Computed values

Q: What does SevenNet-l3i5 (machine-learned potential) give for Mn2InB2 (Cmmm, no. 65)?
A: The lowest Γ-point phonon frequency excluding acoustic modes (imaginary reported as negative) is 85.28 cm-1.

Q: What does SevenNet-l3i5 (machine-learned potential) give for CdSc2S4 (I-4, no. 82)?
A: The enthalpy of formation is -1.34 eV/atom.

Task: estimate the GGA-PBE result for Na2H4NiSe2O10 (P-1, no. 2) (biaxial ε_∥ = +2%, (100) plane).
Answer: lattice parameter a 5.538 Å, unit cell dimension b 6.128 Å, unit-cell parameter c 7.472 Å, calculated density 3.251 g/cm^3, average nearest-neighbour interatomic distance 1.560 Å and shortest center-to-vertex distance in the Se coordination polyhedron 1.653 Å
Experimentally, Na2H4NiSe2O10 (P-1) has a = 5.912, b = 7.182, c = 5.511 Å (structure determination, on the paper's own axes).

Q: What does WC give for CoFe (Pm-3m, no. 221)?
A: The DOS near E_F (about ±0.2 eV) is 0.749 states/eV per atom, the mean carrier speed at the Fermi energy is 3.448 10⁵ m/s, the spin polarization around the Fermi energy is -61.43 % and the largest on-site spin moment is 2.699 μ_B.
In the lab, CoFe (Pm-3m) shows an ordered moment of 3 μB (CuZn type, for Fe, ordered state).